{"formula": "LaPd2Al3", "sg": "P6/mmm, no. 191", "xc": "PBEsol", "average volume per atom [A^3/atom]": 18.2, "expt.": "volume = 18.51 Å³/atom (diffraction)"}
{"formula": "CsBa2YPa2O9", "sg": "P-3m1", "xc": "r2SCAN", "theoretical density [g/cc]": 7.08, "formation energy ΔEcp relative to the most competing phases [meV/atom]": 21, "cohesion energy [eV/atom]": 6.67}
{"formula": "CdSO4", "sg": "Cmcm, no. 63", "xc": "r²SCAN+rVV10", "modulus of elasticity in shear [GPa]": 30, "Young's modulus E [GPa]": 78}
{"formula": "Nb2NS2", "sg": "P63/mmc, no. 194", "xc": "r²SCAN+rVV10", "net magnetic moment μ [Bohr magnetons per atom]": 0.14}